Computed values

[LDA] Au4SrP2 (R-3m): electronic DOS in a window of about ±0.2 eV centered on the Fermi energy = 0.226 states/eV per atom
[PET-OMAD-S (machine-learned potential)] AuPd6Mg (P4/mmm, No. 123), (110) in-plane biaxial strain of +1.5%: mean atomic volume = 15.2 A^3/atom
[PBEsol] HfTaTiVSi8 (Cm), +2% uniaxial strain along [010], other dimensions held: electronic DOS in a window of about ±0.4 eV centered on the Fermi energy = 0.472 states/eV per atom, strain energy E_s = 4.647 meV per atom, uniaxial stress (+ tensile, − compressive) = 5.066 GPa
[LDA] cinnabar (HgS) (P3221): bulk modulus B = 39 GPa [experiment: bulk modulus = 19.4 GPa (powder, high-pressure X-ray diffraction to 20 GPa)]
[PBE] MoWTe4, atomically thin sheet, strained +2% along both in-plane axes: work function Φ = 4.53 eV
[SevenNet-l3i5 (machine-learned potential)] Ni3Pt2PdSi6 (P4mm, No. 99): min. optical phonon freq. at Γ (imag. as negative) = 47.61 cm^-1
[RPBE] MnP-type SnPd, (010) in-plane biaxial strain of +1%: mean atomic volume = 20.8 A^3/atom [experiment: unstrained SnPd (Pnma): volume = 18.74 Å³/atom (diffraction)]
[PBE] SnZn2SiO6 (R3, No. 146): conduction-band effective mass = 0.24 m_e